[DFT (PBEsol)] In4GaSb5 (Imm2), +1.2% biaxial strain in the (001) plane: volume = 34 Å³ per atom
[DFT (PBEsol)] Y2RuAgC (P4/mmm): volume = 19 Å³ per atom
[DFT (r2SCAN)] calcium manganese oxide (Ca3Mn2O5) (Immm): volume = 12 Å³ per atom
[r2SCAN+rVV10] Pb2SSe (I-42d): volume = 37 Å³ per atom
[DFT (PBEsol)] CGe (Pmm2): volume = 12 Å³ per atom
[DFT (r2SCAN)] lanthanum zirconium scandium germanide (La2ZrScGe2) (Immm), at 2 GPa: volume = 25 Å³ per atom
[AFQMC] cubic CaGeO3 perovskite (Pm-3m): volume = 10 Å³ per atom; vs observed: CaGeO3 (Pnma): volume = 10.32 Å³/atom (diffraction)
[DFT (r2SCAN)] Cs3KRb2Au3Cl3 (Cm): volume = 41 Å³ per atom